Calculations on Heusler TiFe2Sn (Fm-3m) (-2.4% biaxial strain in the (001) plane) with PET-OMat-S (machine-learned potential) yield a lowest zone-center optical phonon frequency (negative if imaginary) of 214.6 cm⁻¹.
With DFT-LDA, we obtain for hexagonal WS2 (tungsten disulphide) (No. 194) a V/N of 17.2 A^3/atom. Experimentally, WS2 (P63/mmc) has a volume of 17.68 Å³/atom (diffraction).